When Re2ZrHfSi2 in P-62m is calculated with PW91 (remark: doubtful: it includes the strain energy of another functional's geometry), the E − E(Amm2 ordering) is -0.573 meV atom⁻¹.
We ran PBE on ordered In0.5Al0.5N in P3m1 (+1.5% (0001) biaxial strain, out-of-plane dimension fixed) and found that its electron band mass is 0.13 m0.
We ran PET-MAD-S 1.6+D3(BJ) (machine-learned potential) on ordered Sc0.5In0.5N in R-3m and found that its second-order elastic constant C44 is 95.41 GPa.
As measured, unstrained CaSb2O6 (P-31m) has a = 5.241, c = 5.022 Å. When PbSb2O6-type CaSb2O6 in P-31m (+0.8% biaxial strain in the (10-10) plane) is calculated with PBEsol, the c-axis lattice parameter is 5.060 angstrom, the density ρ is 5.151 g cm⁻³, the mean nearest-neighbour distance is 2.052 angstrom, the distance from oxygen to the closest atom in its first coordination shell is 2.008 angstrom, the maximum distance from O to its first-shell neighbors is 2.015 angstrom and the (10-10) out-of-plane strain is -0.540 %.